Calculated properties

formula	space group	case	measured	functional	remark	result
BiGaNa	No. 12	-	-	GGA-PBEsol	-	average DOS within approximately ±0.2 eV of the Fermi level 0.125 states/eV per atom
W3VS3Se5	No. 156	-	-	TASK	-	largest local magnetic moment (spin contribution) 1.308 μB
Ga4SeS3	Pm	-	-	HSE06+D3	-	total-energy difference E − E(ordered Cm) -0.096 meV/atom
GaInAs2	No. 156	+0.8% biaxial strain in the (10-10) plane	-	GFN1-xTB (tight binding)	-	strain energy per atom 1.011 meV/atom; mean in-plane stress σ∥ (positive = tensile) 0.809 GPa
PbPt2Sc	No. 63	-	-	HSE03	-	theoretical bandgap energy 0.00 eV
C18H8N4Te2	C2/m	+1% biaxial strain in the (001) plane	-	r2SCAN+D3(BJ)	-	theoretical bandgap energy 0.00 eV
Al2AgCuTe4	No. 1	+2% biaxial strain in the (001) plane	-	GGA-PBEsol	-	strain energy per atom 5.851 meV/atom; mean in-plane stress σ∥ (positive = tensile) 1.647 GPa
Y2S3	No. 11	-	-	MACE-MPA-0 (machine-learned potential)	-	compression modulus 57 GPa
PbHg4S5	I-4m2	-	-	HSE06 hybrid DFT	-	theoretical bandgap energy 0.90 eV
Ca2CPNIBr	Pm	-	-	GLLB-SC	doubtful	average electron effective mass 1.69 m_0
AuRbH2S2	No. 6	-	-	GW (G0W0 from PBE)	-	theoretical bandgap energy 2.25 eV
AlGa7P2Sb6	No. 160	-	-	MS0	-	theoretical bandgap energy 0.00 eV
CdI2-type SiS2	-	+2.25% shear strain between [0001] and [11-20]	-	rMS-RPBEl	-	theoretical min. direct gap 2.367 eV
Lu	P63/mmc	-0.75% uniaxial strain along [11-20]	unstrained Lu (P63/mmc): volume 29.69 Å³/atom (diffraction)	vdW-DF2	-	cell volume per atom 30.0 Å^3/atom
HfNi	No. 221	on the lattice of NiTi	-	mBEEF	-	magnetization M 0.00 μB per atom
TiLaP2	No. 166	-	-	optB88-vdW	-	average DOS within approximately ±0.2 eV of the Fermi level 0.575 states/eV per atom; ⟨vF⟩ 3.958 10⁵ m/s
Al2ScLaO6	No. 44	-0.8% biaxial strain in the (001) plane	-	GGA-PBEsol	-	average electron effective mass 1.61 m_0
CdNaI3	No. 148	-2% biaxial strain in the (0001) plane	-	HSE06 hybrid DFT	-	cell volume per atom 36.4 Å^3/atom
Bi2PbS4	No. 166	-3% biaxial strain in the (0001) plane, other dimensions held	-	GW (G0W0 from r2SCAN)	-	theoretical min. direct gap 1.087 eV
A15 IrTi3	No. 223	+2.25% uniaxial strain along [110], other dimensions held	-	revTPSS	doubtful: the cells may differ in a second way, such as a distortion that only some of them made, so their differences needn't come from the stated change	average DOS within approximately ±0.2 eV of the Fermi level 1.330 states/eV per atom
PbCu7	No. 225	-	-	GFN1-xTB (tight binding)	-	compression modulus 73 GPa
CuPr2N3	No. 71	-	-	r2SCAN meta-GGA	-	average DOS within approximately ±0.2 eV of the Fermi level 0.850 states/eV per atom; spin polarisation near the Fermi level 88.63 %; largest local magnetic moment (spin contribution) 1.652 μB
NbCr2TiO8	No. 21	-	-	AM05	-	average DOS within approximately ±0.4 eV of the Fermi level 0.312 states/eV per atom; spin polarisation near the Fermi level 98.65 %; largest local magnetic moment (spin contribution) 2.347 μB
WV3C4	No. 123	-	-	HSE06 hybrid DFT	-	formation energy from the elements -0.35 eV/atom